Simulation summary

Task: estimate the DFT-PBEsol result for cubic CaC<sub>6</sub> (Pm-3m) (remark: without LO-TO splitting).
Answer: maximum zone-center phonon frequency (no LO-TO splitting) 1334 1/cm
Experimentally, CaC6 (R-3m) has a highest zone-centre phonon of 1500 cm⁻¹ (Raman scattering).

Task: estimate the WC result for zinc-blende aluminium phosphide ((110) plane strained biaxially by +0.8%) (remark: without LO-TO splitting).
Answer: maximum zone-center phonon frequency (no LO-TO splitting) 430 1/cm
Experimentally, unstrained AlP (sphalerite, F-43m) has a zone-centre TO phonon of 439 cm⁻¹ (298 K).

Q: What does DFT-PBEsol give for trigonal Al<sub>3</sub>N<sub>2</sub>P (P3m1) (remark: without LO-TO splitting)?
A: The maximum zone-center phonon frequency (no LO-TO splitting) is 698 1/cm.

Q: What does DFT-PBEsol give for TaRuNiAl (P4mm) (remark: without LO-TO splitting)?
A: The maximum zone-center phonon frequency (no LO-TO splitting) is 328 1/cm.

Q: What does PET-OMAD-S (machine-learned potential) give for AuCu3-type ScIn<sub>3</sub> (Pm-3m) (remark: without LO-TO splitting)?
A: The maximum zone-center phonon frequency (no LO-TO splitting) is 185 1/cm.

Task: estimate the MACE-MPA-0 (machine-learned potential) result for trigonal AgCuSn<sub>2</sub> (P-3m1) (remark: without LO-TO splitting).
Answer: maximum zone-center phonon frequency (no LO-TO splitting) 164 1/cm

Q: What does DFT-PBEsol give for Cs2GeCl6 (Fm-3m) (remark: without LO-TO splitting)?
A: The maximum zone-center phonon frequency (no LO-TO splitting) is 295 1/cm.

Task: estimate the DFT-PBEsol result for zinc-blende cuprous bromide (at 1.5 gigapascals) (remark: without LO-TO splitting).
Answer: maximum zone-center phonon frequency (no LO-TO splitting) 157 1/cm
Measurements on CuBr (F-43m) at ambient pressure find a highest zone-centre phonon of 135 cm⁻¹ (77 K, inelastic neutron scattering).

Task: estimate the DFT-PBEsol result for monoclinic silicon dioxide (SiO<sub>2</sub>) (Cc) (at 3 gigapascals) (remark: without LO-TO splitting).
Answer: maximum zone-center phonon frequency (no LO-TO splitting) 1249 1/cm
Experiment gives SiO2 (P42/mnm) at ambient pressure a highest zone-centre phonon of 966.2 cm⁻¹ (Raman).

Q: What does DFT-PBEsol give for rock-salt barium sulphide (Fm-3m) ((001) plane strained biaxially by +0.8%) (remark: without LO-TO splitting)?
A: The maximum zone-center phonon frequency (no LO-TO splitting) is 153 1/cm.
Experiment gives unstrained BaS (Fm-3m) a highest zone-centre phonon of 150 cm⁻¹ (infrared reflection TO mode).

Q: What does DFT-PBE give for rock-salt lithium bromide (Fm-3m) (remark: without LO-TO splitting)?
A: The maximum zone-center phonon frequency (no LO-TO splitting) is 142 1/cm.
Measurements on LiBr (Fm-3m) find a highest zone-centre phonon of 171 cm⁻¹ (film, 295 K, far-infrared transmission minimum).

Task: estimate the PET-OMAD-S+D3(BJ) (machine-learned potential) result for ScY2GaN4 (R-3m) (remark: without LO-TO splitting).
Answer: maximum zone-center phonon frequency (no LO-TO splitting) 628 1/cm

Q: What does DFT-PBEsol give for trigonal vanadium hemicarbide (V<sub>2</sub>C) (P-3m1) (remark: without LO-TO splitting)?
A: The maximum zone-center phonon frequency (no LO-TO splitting) is 704 1/cm.

Task: estimate the PET-OMAD-S (machine-learned potential) result for hcp elemental silver (remark: without LO-TO splitting).
Answer: maximum zone-center phonon frequency (no LO-TO splitting) 171 1/cm

Q: What does DFT-PBEsol give for B1 zinc(II) oxide (remark: without LO-TO splitting)?
A: The maximum zone-center phonon frequency (no LO-TO splitting) is 237 1/cm.
When ZnO (P63mc) is measured, the highest zone-centre phonon is 552 cm⁻¹ (the silent B1 mode, at 10 K, by inelastic neutron scattering, on a single crystal).

Q: What does MACE-MPA-0 (machine-learned potential) give for tetragonal Pt<sub>2</sub>CuAl (P4/mmm) (remark: without LO-TO splitting)?
A: The maximum zone-center phonon frequency (no LO-TO splitting) is 249 1/cm.